Calculated properties

Q: What does r2SCAN give for HfTiZnIn (No. 99) ((001) biaxial strain, ε = +1.2%)?
A: The theoretical band gap is 0.00 eV.

Task: estimate the PBEsol result for Sr4SnPbO8 (C2/m).
Answer: theoretical band gap 2.07 eV

Task: estimate the PBEsol result for Ba2Ir2CuRhB4 (No. 21).
Answer: theoretical band gap 0.00 eV

Q: What does HSE06 give for K2TeO4 (No. 139)?
A: The theoretical band gap is 3.09 eV.

Q: What does HSE06 give for Ca6PtAg (No. 38)?
A: The theoretical band gap is 0.00 eV.

Q: What does HSE06 give for CdTe (shear strain of +1.12% between the [001] and [110] directions)?
A: The theoretical band gap is 1.49 eV.
In the lab, unstrained CdTe (zincblende, F-43m) shows a band gap of 1.43 eV (298 K).

Task: estimate the HSE06 result for Ba2Sb2O5 (No. 14).
Answer: theoretical band gap 2.74 eV

Task: estimate the TM result for RhPt3 (No. 221).
Answer: theoretical band gap 0.00 eV

Q: What does DD-PBE0 give for CaAl2S4 (No. 166) (shear strain of +4.5% between the [1-100] and [0001] directions)?
A: The theoretical band gap is 3.28 eV.
Experiment gives CaAl2S4 (Fddd) an optical gap of 4.83 eV (at 13 K, by optical absorption, on a single crystal).

Q: What does HSE06 give for CsKS (No. 166)?
A: The theoretical band gap is 3.01 eV.

Task: estimate the r2SCAN result for SrCaPBr (No. 160) (same cell size and shape as SrCaAsBr).
Answer: theoretical band gap 2.04 eV

Q: What does AM05 give for TeSe3O (No. 1) (+2% (010) biaxial strain, out-of-plane dimension fixed)?
A: The theoretical band gap is 1.35 eV.

Q: What does HSE06 give for Zr3Ti3CuSe2 (No. 189)?
A: The theoretical band gap is 0.00 eV.

Task: estimate the HSE06 result for SrSe2 (No. 139).
Answer: theoretical band gap 0.00 eV

Q: What does HISS give for orthorhombic NiSi (No. 62) (under uniaxial strain of +2.25% in the [010] direction, other dimensions fixed)?
A: The theoretical band gap is 0.00 eV.
Measurements on unstrained NiSi (Pnma) find a band gap of 0 eV (metallic, no gap).

Task: estimate the SCAN0 result for SnCd2Hg2Se5 (I-4m2) (remark: doubtful).
Answer: theoretical band gap 1.08 eV

Q: What does HSE06 give for SrAlGaPo4 (No. 23)?
A: The theoretical band gap is 0.84 eV.

Task: estimate the HSE06 result for ordered FeSn0.5Ge0.5 (No. 123).
Answer: theoretical band gap 0.00 eV

Task: estimate the r2SCAN+SOC result for FeSnSi (No. 139).
Answer: theoretical band gap 0.00 eV

Q: What does HSE06 give for In5Cu (No. 164)?
A: The theoretical band gap is 0.00 eV.

Q: What does LAK give for ordered AlP0.5Sb0.5 (No. 160) ((0001) biaxial strain, ε = -1.2%)?
A: The theoretical band gap is 0.99 eV.

Task: estimate the r2SCANh result for HfSn2S5Se (No. 8) (uniaxial strain ∥ [001]: -3%).
Answer: theoretical band gap 1.44 eV

Task: estimate the r2SCAN result for Rh2Fe3 (No. 139).
Answer: theoretical band gap 0.00 eV

Q: What does HSE12 give for PdGaO2 (No. 166)?
A: The theoretical band gap is 0.00 eV.